In experiments on SiO2 (P3221), the volume is 12.56 Å³/atom (diffraction).
Q: What does PBEsol give for SiO2 (space group Ima2)?
A: The volume is 18.2 Å3/atom.

Task: estimate the SevenNet-l3i5 (machine-learned potential) result for Mg<sub>3</sub>CdO<sub>4</sub> (space group Cm) (at p = 2 GPa).
Answer: volume 12.5 Å3/atom

Q: What does PBE+D3(BJ) give for BiSb3Te6 (space group Cm) (-2.4% biaxial strain in the (100) plane)?
A: The volume is 31.3 Å3/atom.

Task: estimate the PBE result for Au<sub>3</sub>Ag<sub>2</sub>In<sub>2</sub>Sn<sub>2</sub> (space group Imm2).
Answer: volume 23.7 Å3/atom

Task: estimate the PET-OMAD-S (machine-learned potential) result for SiGe (space group P3m1) (-1.5% uniaxial strain along [1-100]).
Answer: volume 21.0 Å3/atom

Q: What does SevenNet-l3i5 (machine-learned potential) give for Ba<sub>2</sub>Hf<sub>2</sub>Se<sub>3</sub>Te<sub>3</sub> (space group P-6m2) (at p = 1 GPa)?
A: The volume is 31.5 Å3/atom.

Q: What does PBEsol give for PbGeO<sub>4</sub> (space group Cmmm)?
A: The volume is 11.7 Å3/atom.

Task: estimate the PET-OMat-S (machine-learned potential) result for AlBP<sub>2</sub> (space group P1) (chemically ordered, Cm).
Answer: volume 16.0 Å3/atom

Q: What does PET-OMAD-S (machine-learned potential) give for Cu<sub>2</sub>PbGeSe<sub>4</sub> (space group I-4) (-4.5% equibiaxial strain in (001))?
A: The volume is 23.9 Å3/atom.

Q: What does PBE give for Zn<sub>4</sub>Se<sub>3</sub>Te (space group P3m1)?
A: The volume is 25.0 Å3/atom.

Task: estimate the GFN1-xTB (tight binding) result for Sn<sub>2</sub>SiGe<sub>3</sub> (space group P3m1) (+1% equibiaxial strain in (0001)).
Answer: volume 26.7 Å3/atom

Task: estimate the PBEsol result for Sr2HfTiO6 (space group P4/mmm) (+1% uniaxial strain along [110]).
Answer: volume 13.0 Å3/atom